| Compound | Space group | Case | Theory | Remark | Result | experiment |
|---|---|---|---|---|---|---|
| rhombohedral AlB2O6Sc | R-3, no. 148 | element: O | r²SCAN-L | - | mean ¹⁷O shielding slope Δ⟨σ⟩/(ΔV/V) -1.13 ppm per %; largest ¹⁷O shielding span Ω 193 ppm | - |
| trigonal Cu3O4P | P-3m1, no. 164 | - | HSE06 hybrid DFT | - | calculated lowest direct bandgap 2.46 eV | - |
| tetragonal Bi2O8SSi | I-4, no. 82 | - | r2SCAN meta-GGA | - | electronic part of the relative permittivity at the r²SCAN level 4.61 | - |
| monoclinic Hf3Lu8Se18 | C2/m, no. 12 | - | HSE06 hybrid DFT | - | calculated band-gap energy 1.8 eV | - |
| Ni3P | I-4 | (130) surface, no spin | r2SCAN meta-GGA | - | electron work function 4.8 eV | - |
| tetragonal Mg7O9Ti(100) | I4/mcm, no. 140 | - | r2SCAN meta-GGA | - | surface energy 1.1 J/m^2 | - |
| cubic Al3Ce | Pm-3m, no. 221 | - | r2SCAN meta-GGA | - | K_0 70 GPa | Al3Ce (P63/mmc): bulk modulus 41 GPa (high-pressure equation of state) |
| monoclinic AgNb2Se4 | Cm, no. 8 | - | r2SCAN meta-GGA | - | K_0 53 GPa | - |
| tetragonal Hg2MgSe4Zn(102) | I-4, no. 82 | - | r²SCAN+rVV10 | - | surface energy 0.4 J/m^2 | - |
| hexagonal B4Hf3Tl2 | P-6m2, no. 187 | - | r2SCAN meta-GGA | - | mass density 12.58 g/cm^3; energy relative to competing phases 57 meV/atom; cohesive energy per atom 6.00 eV per atom; DOS at the Fermi level 0.41 per eV per atom | - |
| monoclinic SnTe3(31-1) | P21, no. 4 | - | r2SCAN meta-GGA | perhaps lowered by a distortion | surface energy 0.2 J/m^2 | - |
| tetragonal AlAsO4 | P-421m, no. 113 | - | r2SCAN meta-GGA | - | net magnetization 0.0 μB per atom | - |
| trigonal Al2La2O9SrTi | P3c1, no. 158 | - | r2SCAN meta-GGA | - | net magnetization 0.0 μB per atom | - |
| stannite Cu2HgSiTe4 | I-42m, no. 121 | - | r2SCAN meta-GGA | - | average volume per atom 28 Å³/atom | - |
| orthorhombic Br3CsGe | Cmc21, no. 36 | - | HSE06+D3 | - | calculated lowest direct bandgap 1.40 eV; calculated band-gap energy (incl. SOC) 1.31 eV; mass density 4.33 g/cm^3; energy relative to competing phases -26 meV/atom | - |
| rhombohedral AlBa2BiO6 | R-3m, no. 166 | - | r2SCAN meta-GGA | - | G 45 GPa; Young's modulus 119 GPa | - |
| orthorhombic BaO4SiSr | P212121, no. 19 | - | DFT (PBEsol) | - | ΔE_f -3.1 eV per atom | - |
| Li2B6O9F2 | Cc | - | r2SCAN meta-GGA | - | K_0 40 GPa | - |
| hexagonal ordered Ge0.5Si0.5(0001) | P-6m2, no. 187 | - | r²SCAN+rVV10 | - | surface energy 1.4 J/m^2 | - |
| BaMg3Ga2Ge2O10Cl2 | P-1 | - | a search for surface states (r²SCAN) | may differ on a face or cut of like energy | calculated band gap narrowing due to unoccupied surface states 0.00 eV; calculated energy by which filled surface states extend into the bandgap 0.46 eV; calculated total in-gap energy width of surface states 0.46 eV | - |
| tetragonal AlIrO8Ta2 | P-421m, no. 113 | - | HSE06 hybrid DFT | - | ΔE_f -2.5 eV per atom | - |
| tetragonal CaCdCo6F16 | I422, no. 97 | - | harmonic phonons (r²SCAN+U, with PBEsol+U's Born charges) | - | lowest optical phonon frequency at Γ from r2SCAN+U (negative if imaginary) -47 cm-1; highest Γ-point phonon frequency without LO-TO splitting (r2SCAN+U) 462 cm-1; lowest phonon frequency at cell-doubling wave vectors (r2SCAN+U, negative if imaginary) -78 cm-1; largest imaginary phonon frequency (r2SCAN+U, reported as negative, 0 if none) -78 cm-1; upper limit of the r²SCAN+U phonon spectrum 489 cm-1 | - |
| orthorhombic Cd3Pd2 | Immm, no. 71 | - | RPBE | on (001) | potential of zero charge (RPBE) -1.46 V; areal double-layer capacitance C_dl from DFT-RPBE 18.8 μF/cm² | - |
| monoclinic Au2Ni9O13 | Cm, no. 8 | - | r2SCAN meta-GGA | the magnetic order is undecided | net magnetization 0.0 μB per atom | - |
| orthorhombic CsLaMgTe3 | Cmcm, no. 63 | - | r²SCAN+rVV10 | - | mass density 4.71 g/cm^3; energy relative to competing phases 7 meV/atom; cohesive energy per atom 3.89 eV per atom | - |
| rhombohedral CuO12Sc7 | R-3, no. 148 | - | r2SCAN meta-GGA | - | average volume per atom 12 Å³/atom | - |
| NbPt7B | P4/mcc | - | r²SCAN+rVV10 | - | net magnetization 0.0 μB per atom | - |
| orthorhombic Ag2CdGeS4 | Pna21, no. 33 | - | HSE06 hybrid DFT | - | net magnetization 0.0 μB per atom | - |
| Rb2Zn3O4 | C2/c | - | r2SCAN meta-GGA | - | average volume per atom 15 Å³/atom | - |
| cubic GeTi | P213, no. 198 | - | r2SCAN meta-GGA | - | ΔE_f -0.5 eV per atom | - |
| rhombohedral As3Cu2ScZr(0001) | R3m, no. 160 | sites: 1 | RPA, on RPBE's structures | - | E_ads^RPA(OH) 1.13 eV | - |
| rhombohedral Al3Sc2W(11-23) | R-3m, no. 166 | - | r2SCAN meta-GGA | - | surface energy 1.8 J/m^2 | - |